Calculated properties

Calculations on Fe2SeTe in P-3m1, trigonal with SCAN (remark: doubtful: it includes the strain energy of another functional's geometry) yield a heat of formation of 0.0 eV/atom.
With PBE+D3(BJ), we obtain for β-InSe in P6_3/mmc, hexagonal (-3% biaxial strain in the (0001) plane) an electron band mass of 0.10 m0. When unstrained InSe (phase not stated) is measured, the electron mass is 0.143 m_e.
Calculations on Ge in P43212 with r²SCAN (remark: doubtful: it includes the strain energy of another functional's geometry) yield an E − E(P63/mmc) of 174.4 meV atom⁻¹.
With GW (G0W0@PBE), we obtain for InAlSb2 in P3m1, trigonal (+1.5% uniaxial strain along [11-20]) a theoretical band gap of 0.8 eV.
With PBEsol, we obtain for GeSiO4 in P-6m2, hexagonal (remark: doubtful) a m_h* (harmonic average over directions) of 1.848 m0.
With r²SCAN, we obtain for RhSn in P63/mmc a heat of formation of -0.5 eV/atom.
With mBJ, we obtain for SnPbSi2O8 in Imm2 a m_h* (harmonic average over directions) of 1.837 m0.
Calculations on PdCo5 in P-6m2, hexagonal with PBE yield an a of 2.570 Å, a cell length c of 12.30 Å, a mass density of 9.463 g/cc, an average distance from each atom to its closest neighbor of 2.471 Å, a minimum distance from Pd to its nearest neighbors of 2.570 Å and a maximum distance from Pd to its first-shell neighbors of 2.673 Å.
Calculations on NaCuO in P4/mmm, tetragonal with PBE+D3 yield a cell volume per atom of 15 Å³ per atom. Measurements on NaCuO (I4/m) find a volume of 15.31 Å³/atom (diffraction).
With optB86b-vdW, we obtain for Ti2AuCuSi4 in P-4m2, tetragonal (at 10 GPa) an average DOS within approximately ±0.2 eV of the Fermi level of 0.437 states/eV per atom.
Calculations on In3GaTe2Se2 in P3m1, trigonal (-0.5% uniaxial strain along [1-100]) with PBE+D3(BJ) yield an average lateral strain of 0.123 %.
With MACE-MPA-0 (machine-learned potential), we obtain for Tl2ClI in R-3m, rhombohedral (on the lattice of K2ClI) (remark: without LO-TO splitting) an ω_max(Γ) of 114 cm-1.
With HSE06@PBE, we obtain for a sheet of SnZnSe2 (on the lattice of SnZnS2) (remark: doubtful) an electron affinity (EA) of 3.6 eV.
With r²SCAN+D3(BJ), we obtain for TiSiO4 in Cmmm an electron band mass of 0.92 m0.
With LDA, we obtain for galena (PbS) in Fm-3m (remark: without LO-TO splitting) an ω_max(Γ) of 58 cm-1. In experiments on it, the highest zone-centre phonon is 65 cm⁻¹ (at 300 K).
With MACE-MPA-0 (machine-learned potential), we obtain for GaInO3 in P6_3/mmc, hexagonal (remark: without LO-TO splitting) an ω_max(Γ) of 615 cm-1.
With PBE, we obtain for Ti2NbN3 in C2/m, monoclinic (-3% biaxial strain in the (001) plane, other dimensions held) an average DOS within approximately ±0.4 eV of the Fermi level of 0.404 states/eV per atom.
With r²SCAN+D3(BJ), we obtain for Mo4SSe7 in Pm, monoclinic (-3% biaxial strain in the (001) plane) an a of 5.516 Å, a unit-cell edge length b of 3.186 Å, a cell length c of 13.12 Å, a mass density of 6.978 g/cc, an average distance from each atom to its closest neighbor of 2.475 Å and a minimum distance from S to its nearest neighbors of 2.384 Å.
Calculations on Hf3Si3N8 in R3, rhombohedral (+1.5% uniaxial strain along [0001]) with PBE yield a theoretical E_g^dir of 2.758 eV.
With PBE, we obtain for orthorhombic CaCl2 in Pnnm, orthorhombic (+1.2% biaxial strain in the (010) plane) (remark: doubtful: the cell may not be fully relaxed) a lowest zone-center optical phonon frequency (negative if imaginary) of 19.06 cm-1, a direction-averaged optical dielectric constant of 2.732 and a direction-averaged n(0) of 1.653. Experimentally, unstrained CaCl2 (hydrophilite, Pnnm) has a refractive index of 1.605 (at 589 nm).
Calculations on LaMn2SbBi in P3m1 with r²SCAN yield a total magnetic moment per atom of 0.1 μB per atom.
Calculations on Sc3InN4 in C2/m (-0.75% uniaxial strain along [001]) with PBE yield a cell volume per atom of 12 Å³ per atom.
With MS2, we obtain for GeSiCSn in P3m1, trigonal (remark: doubtful: it includes the strain energy of another functional's geometry) a heat of formation of 0.4 eV/atom.
With PBE+D2, we obtain for Ga2NAs in R3m, rhombohedral an average DOS within approximately ±0.2 eV of the Fermi level of 0.136 states/eV per atom.
Calculations on InAlBi2 in R-3m, rhombohedral (on the lattice of InAlSb2) with LDA yield an average DOS within approximately ±0.2 eV of the Fermi level of 0.518 states/eV per atom and a ⟨v_F⟩ of 9.234 10⁵ m/s.
With LDA, we obtain for KLiTe in P4/nmm a cell volume per atom of 27 Å³ per atom. As measured, KLiTe (P4/nmm) has a volume of 30.12 Å³/atom (diffraction).
With PBE+D3(BJ), we obtain for orthorhombic tridymite (SiO2) in C222_1, orthorhombic (+2% biaxial strain in the (001) plane, other dimensions held) an E_strained − E_unstrained of 2.669 meV atom⁻¹ and an average of the two in-plane principal stresses (tension taken as positive) of 1.532 GPa.
With PBE, we obtain for LuNbO4 in Cmmm, orthorhombic a cell volume per atom of 13 Å³ per atom.
With PBE, we obtain for GeSc2SeTe3 in Imm2, orthorhombic (+4.5% biaxial strain in the (100) plane) an electron band mass of 0.51 m0.
Calculations on BaSrZr2O6 in Fm-3m, cubic (+3.38% shear strain between [110] and [001]) with optB88-vdW yield a theoretical E_g^dir of 3.041 eV.
Calculations on SnGe5N8 in Pm, monoclinic (-3.6% biaxial strain in the (001) plane, other dimensions held) with PET-MAD-S 1.6 (machine-learned potential) yield an E_strained − E_unstrained of 39.42 meV atom⁻¹ and an average of the two in-plane principal stresses (tension taken as positive) of -14.33 GPa.
With AM05, we obtain for bcc Cs an average DOS within approximately ±0.2 eV of the Fermi level of 1.282 states/eV per atom and a ⟨v_F⟩ of 5.329 10⁵ m/s.